BaSiN₂ in #64
functional: r2SCAN
theoretical band gap: 3.4 eV
experiment: band gap = 4.1 eV (powder, diffuse reflectance)

Rh2Ge3Te3 in Cc
functional: HSE06
theoretical band gap: 0.0 eV

HfCuKTeSe₂ in #63
functional: HSE06
theoretical band gap: 0.5 eV

Mg3B2N4 in Ccce
functional: HSE06
theoretical band gap: 3.9 eV